DFT results

[LDA] Sr2HfTiO6 (C2/m): electron effective mass = 0.67 m_e
[AM05+U] MnFeC2O6 (R-3): theoretical band gap E_g = 0.0 eV
[PBE] SrAl2TiO6 (Imm2), at 3 GPa: lattice parameter a = 5.391 angstrom, b lattice parameter = 7.401 angstrom, cell length c = 5.125 angstrom, density = 4.636 g/cm^3, avg. NN distance r_NN = 1.921 angstrom, average nearest-neighbor distance at the 5-coordinate Ti site = 1.992 angstrom
[PBEsol0] chromium(II) oxide (CrO) (P4_2/mmc), biaxial ε_∥ = +1.6%, (001) plane: theoretical band gap E_g = 3.9 eV
[CHGNet 0.3.0 (machine-learned potential)] lithium nickel oxide (LiNiO2) (R-3m), pressurized to 10 GPa: atomic volume = 8 Å³ per atom
[r2SCAN] Ca4HfN4 (P-1), biaxial ε_∥ = -2%, (100) plane: total energy per atom referenced to zero strain = 7.348 meV atom⁻¹, direction-averaged in-plane stress σ_ip (positive for tension) = -3.329 GPa
[PET-OMAD-S (machine-learned potential)] Pb3SSeTe (Cm): atomic volume = 30 Å³ per atom
[PBEsol] aluminum arsenide (AlAs), biaxial ε_∥ = +1%, (111) plane: atomic volume = 23 Å³ per atom; vs experiment: unstrained AlAs (F-43m): volume 22.67 Å³/atom (diffraction)
[PET-OMat-S+D3(BJ) (machine-learned potential)] Cd3SeTe2 (Imm2), biaxial ε_∥ = +2.25%, (001) plane: atomic volume = 33 Å³ per atom
[GLLB-SC] Sn2PtS6 (P-3m1): theoretical band gap E_g = 1.2 eV
[PBE+D3(BJ)] W3MoS8 (P-6m2), biaxial ε_∥ = -1.5%, (0001) plane: theoretical band gap E_g = 0.9 eV; vs experiment: Mo0.25W0.75S2 (alloy, P63/mmc): optical gap 1.9 eV (1 layer, reflectance contrast at room temperature)
[SevenNet-l3i5 (machine-learned potential)] WGeSi (Cmmm), biaxial ε_∥ = -1.2%, (001) plane: atomic volume = 14 Å³ per atom
[WC] LaLuTaNbO8 (P2) (remark: doubtful: it includes the strain energy of another functional's geometry): enthalpy of formation = -3.2 eV per atom
[PET-MAD-S 1.6 (machine-learned potential)] A-type lutetia: atomic volume = 13 Å³ per atom; vs experiment: Lu2O3 (I213): volume 13.94 Å³/atom (diffraction)
[PBE+D3(BJ)] Sn3C2Ge (Imm2) (remark: doubtful: it includes the strain energy of another functional's geometry): enthalpy of formation = 0.6 eV per atom
[LDA] Sn3S2Se (P2/m) (remark: doubtful: the gap is so narrow that the bands may be crossed or inverted): theoretical band gap E_g = 0.0 eV
[PET-OMat-S (machine-learned potential)] NaY2FeO6 (R-3), +1.5% [0001] uniaxial strain: atomic volume = 12 Å³ per atom
[PBEsol] TiTaAl2 (P3m1), biaxial ε_∥ = +2.4%, (0001) plane (remark: doubtful: the average over energy may be far from the value at the Fermi level itself, and can even change the other way): near-Fermi-level density of states (DOS, window half-width ≈ 0.4 eV) = 0.849 states/eV per atom
[LDA] MnP-type chromium phosphide, biaxial ε_∥ = -0.75%, (001) plane: near-Fermi-level density of states (DOS, window half-width ≈ 0.2 eV) = 0.796 states/eV per atom, total energy per atom referenced to zero strain = 1.784 meV atom⁻¹, direction-averaged in-plane stress σ_ip (positive for tension) = -3.296 GPa
[r2SCAN] La2CoNi7Zn2 (P-6m2), ε_biax = +3% in the (0001) plane, all other strains zero: magnetic moment = 0.2 μB/atom
[MACE-MPA-0 (machine-learned potential)] TiVO4 (Pc), uniaxial [001] strain of +1.5%, laterally clamped: total energy per atom referenced to zero strain = 1.860 meV atom⁻¹, σ (uniaxial, tension positive) = 3.715 GPa
[LDA (VWN)] BaCaZr2O6 (P4/mmm), initial space group P4/mmm, form 2 (remark: doubtful: it includes the strain energy of another functional's geometry): E − E(P4/mmm, form 1) = -4.21 meV atom⁻¹
[r2SCAN] VWN2 (Pmm2): atomic volume = 9 Å³ per atom
[r2SCAN] HfTiC2 (R-3m): near-Fermi-level density of states (DOS, window half-width ≈ 0.2 eV) = 0.127 states/eV per atom
[PBE] cesium bisulfate (CsHSO4) (P2_1/c): lattice parameter a = 8.406 angstrom, b lattice parameter = 5.984 angstrom, cell length c = 11.31 angstrom, density = 3.105 g/cm^3, avg. NN distance r_NN = 1.584 angstrom, lattice angle β of the conventional cell = 120.2 deg; vs experiment: a = 7.781, b = 8.147, c = 7.722 Å (single crystal, single-crystal X-ray diffraction, on the paper's own axes), density 3.352 g/cm³ (289 K)
[rigid-ion Morse (force field)] zirconium titanate (ZrTiO4) (Cmmm), uniaxial [010] strain of +2.25%, laterally clamped: total energy per atom referenced to zero strain = 9.264 meV atom⁻¹, σ (uniaxial, tension positive) = 10.99 GPa
[PBEsol+U] HfZrTi2O8 (C222), biaxial ε_∥ = +0.75%, (001) plane: atomic volume = 13 Å³ per atom
[PBEsol] NaMnP (P4/nmm), biaxial ε_∥ = -1%, (100) plane: cell length c = 6.955 angstrom, density = 3.786 g/cm^3, avg. NN distance r_NN = 2.465 angstrom, d_min(Na–first shell) = 2.872 angstrom, largest Na–ligand distance in the first coordination shell = 3.294 angstrom, strain along the (100) plane normal = 0.945 %; vs experiment: unstrained NaMnP (Cu2Sb type, P4/nmm): density 3.13 g/cm³ (measured density)
[r2SCAN] InAl3N4 (P3m1): atomic volume = 12 Å³ per atom
[PBE0@PBE] Cs2IBr (R-3m): theoretical E_g^dir = 5.564 eV
[PBE+D3(BJ)] elpasolite cesium silver indium chloride: electron effective mass = 0.27 m_e
[PBE+U] Mg2SnSiO6 (R3): atomic volume = 10 Å³ per atom